Crystal	Symmetry	Method	Result	experimental value
Ti2TaZn	P4/mmm	DFT-r2SCAN	zz component of the Ti electric-field-gradient tensor in its principal axis system 2.11 ×10²¹ V/m²; (V_xx − V_yy)/V_zz at the Ti site 0.79; Ti quadrupolar coupling constant C_Q (absolute value) 12.6 MHz; highest Ti NQR frequency 2.53 MHz; zz component of the Ta electric-field-gradient tensor in its principal axis system -4.98 ×10²¹ V/m²; (V_xx − V_yy)/V_zz at the Ta site 0.00	-
La5PtIn2	Pbam	DFT-r2SCAN	absorptive part of the interband relative permittivity at 3 eV 6.7; absorptive part of the interband relative permittivity at 5 eV 6.7	-
NiZn8Ga2	C2/m	DFT-r2SCAN	bare intraband plasma frequency ħω_p 5.94 eV; smallest principal Drude plasma energy ħω_p 4.68 eV; energy of the lowest plasmon mode 12.94 eV; −ε_1/ε_2 at 633 nm 0.45; total solar absorptance of an opaque surface 25 %; luminous transmittance T_lum for a 10 nm thin film 11 %	-
witherite (BaCO3)	-	DFT-r2SCAN	zz component of the Ba electric-field-gradient tensor in its principal axis system 3.05 ×10²¹ V/m²; (V_xx − V_yy)/V_zz at the Ba site 0.37; Ba quadrupolar coupling constant C_Q (absolute value) 17.4 MHz; highest Ba NQR frequency 8.91 MHz; zz component of the C electric-field-gradient tensor in its principal axis system 3.07 ×10²¹ V/m²; (V_xx − V_yy)/V_zz at the C site 0.01	field gradient asymmetry 0.33 (for Ba, by nuclear magnetic resonance), quadrupole coupling 17.4 MHz (for Ba, for ¹³⁷Ba, by nuclear magnetic resonance)
Zr2Zn3Al3	Pmmm	DFT-r2SCAN	enthalpy of formation -0.48 eV atom⁻¹	-
Sc2Mn4Si3C3	C2/c	DFT-r2SCAN	volume 11.7 A^3/atom	-
MnCu3	Pmmn	r2SCAN+SOC	total spin magnetisation (μ₀M_spin) 0.98 T	-
Sc2Ru2Al	Immm	DFT-r2SCAN	zz component of the Sc electric-field-gradient tensor in its principal axis system -3.57 ×10²¹ V/m²; (V_xx − V_yy)/V_zz at the Sc site 0.06; Sc quadrupolar coupling constant C_Q (absolute value) 19.0 MHz; highest Sc NQR frequency 4.07 MHz; zz component of the Ru electric-field-gradient tensor in its principal axis system -11.3 ×10²¹ V/m²; (V_xx − V_yy)/V_zz at the Ru site 0.40	-